DFT results

[DFT (PBEsol)] FePdP in P4/nmm, #129, point defect S_P, 1 out of 8: density of states within about 0.4 eV of the Fermi level = 0.945 states/eV per atom
[DFT-LDA] La4Al3O10 in I4/mmm (remark: doubtful: it includes the strain energy of another functional's geometry): energy of formation = -3.69 eV/atom
[DFT (PBEsol)] FeCo2Al4 in I4/mmm, #139, neutral point defect Co_Al, vs. pure elements, 28 atoms/cell: defect formation energy = 1.58 eV
[DFT (PBEsol)] (100) MgPbSe2 surface in C2/m, #12, slab thickness = 16.2 Å: electron affinity = 3.53 eV
[r2SCAN meta-GGA] HgZn3Se3Te in P3m1, #156, neutral point defect V_Se (site 3 of 3), vs. pure elements, 32 atoms/cell: defect formation energy = 4.19 eV
[HSE06 hybrid DFT] AsSeCl, neutral As-on-Se antisite in a sheet, 36-atom cell (remark: doubtful): ionization energy = 5.95 eV
[vdW-DF2] Pd4Te in P-421c, #114: density of states within about 0.2 eV of the Fermi level = 0.415 states/eV per atom
[HSE06 hybrid DFT] (11-20) La3BiS2 surface in P-3m1, #164, slab thickness = 4.3 Å: calculated band gap = 0.00 eV
[r2SCAN meta-GGA] CoNi8 in I4/mmm, #139, point defect Cu_Ni (next to 1 Co and 11 Ni), 1 out of 24: lattice constant a = 7.382 Å, lattice constant c = 3.494 Å, mean distance from the doped site to its 12 nearest neighbours = 2.480 Å, change in volume per atom = 0.325 %
[r2SCAN meta-GGA] (110) Mg4La2PtAg surface in Amm2, #38, slab thickness = 7.8 Å: calculated band gap = 0.00 eV
[DFT (PBEsol)] Pt4PdAu in P4/mmm, #123: energy of formation = 0.01 eV/atom
[r2SCAN meta-GGA] TaMo2W6 in Imm2: density of states within about 0.4 eV of the Fermi level = 0.386 states/eV per atom, energy of mixing from TaW8 and TaMo8 in the I4/mmm structure = -8.269 meV/atom
[HSE06 hybrid DFT] Ca3GeN in Pm-3m, #221, neutral point defect V_N, vs. pure elements, 35 atoms/cell (remark: doubtful: it includes the strain energy of another functional's geometry): defect formation energy = 0.61 eV
[r2SCAN meta-GGA] NbOBr2 in P-1, #2 (remark: doubtful): hole mass (harmonic mean over directions) = 6.292 m_e
[PET-OMAD-S+D3(BJ) (machine-learned potential)] AgIn5Se8 in P-42m: elastic constant C44 = 12.97 GPa, Poisson's ratio (Hill average) = 0.332, longitudinal speed of sound in a polycrystal = 3.123 km/s, transverse speed of sound in a polycrystal = 1.567 km/s, elastic Debye temperature = 176.0 K
[HSE06 hybrid DFT] BaHBr2 in P2/m, #10: calculated band gap = 5.70 eV
[BEEF-vdW] BeZnTeS in Cm, #8: energy of mixing from BeZnTe2 and BeZnS2 in the R3m structure = 66.41 meV/atom
[r2SCAN meta-GGA] Zr3N in R-3c, (11-20) surface, 14.0 Å film: surface energy = 2.33 J/m2
[DFT (PBEsol)] Cu3GeO4, (010) film, film thickness ~11 Å, plane indexed on the ordered lattice: work function = 5.21 eV
[DFT (PBEsol)] Heusler FeCo2Ga, point defect Hf_Ga, 1 out of 8: substitution energy = 0.63 eV
[r2SCAN meta-GGA] Ca2ZrPt3Ge4 in P-4m2, #115, point defect As_Ge (site 2 of 3), 25% As-doped: density of states within about 0.4 eV of the Fermi level = 0.396 states/eV per atom
[r²SCAN+D3(BJ)-ATM+SOC] PtAg3 in Pm-3m, (311) surface, 7.3 Å film (remark: doubtful: it includes the strain energy of another functional's geometry): surface energy = 1.56 J/m2
[GLLB-SC] GaS in C2/m, #12, sheet, thickness 1 layer: calculated band gap = 3.88 eV; vs experiment: GaS (hexagonal layered, P63/mmc): optical gap = 3.02 eV (few layers, film, 2 layers, UV-visible absorption spectroscopy)
[r2SCAN meta-GGA] SnGe9Si2 in Cm, #8: lattice constant a = 13.37 Å, lattice constant b = 4.031 Å, lattice constant c = 11.43 Å
[r2SCAN meta-GGA] Y2VRh3 in R-3m, #166: density of states within about 0.4 eV of the Fermi level = 0.573 states/eV per atom
[r2SCAN meta-GGA] Li2MgMnF6 in R3, #146, point defect Pt_Li (site 1 of 2), 1 out of 8: net spin moment of the cell = 21 μB, largest spin moment on one atom = 4.400 μB
[DFT (PBEsol)] theta-MnN in I4/mmm, Co substituting for Mn, 1 in 16: substitution energy = 1.25 eV
[r2SCAN meta-GGA] (10-10) FeCo4Pt surface in P6/mmm, #191, slab thickness = 3.5 Å: work function = 4.15 eV
[DFT (PBEsol)] Y2AgNi3Ge4 in C222, #21, point defect Zn_Ge (site 2 of 3), 1 out of 12: lattice constant a = 5.754 Å, lattice constant b = 5.770 Å, lattice constant c = 9.807 Å, mean distance from the doped site to its 4 nearest neighbours = 2.395 Å, change in volume per atom = -0.082 %
[r2SCAN meta-GGA] Pd2Si in Fm-3m, #225: lattice constant a = 5.686 Å, density = 8.707 g/cm³, mean distance to the nearest neighbour = 2.462 Å, shortest distance between two atoms = 2.462 Å; vs experiment: Pd2Si (hexagonal, large cell, P-62m): density = 9.46 g/cm³
[HSE06 hybrid DFT] LiCaGaF6 in P312: volume = 12.3 Å³/atom
[r2SCAN meta-GGA] AgCd2InS4 in I-42m, Al substituting for In, 1 in 5: lattice constant a = 5.876 Å, lattice constant c = 11.42 Å, mean distance from the doped site to its 4 nearest neighbours = 2.271 Å, change in volume per atom = -1.458 %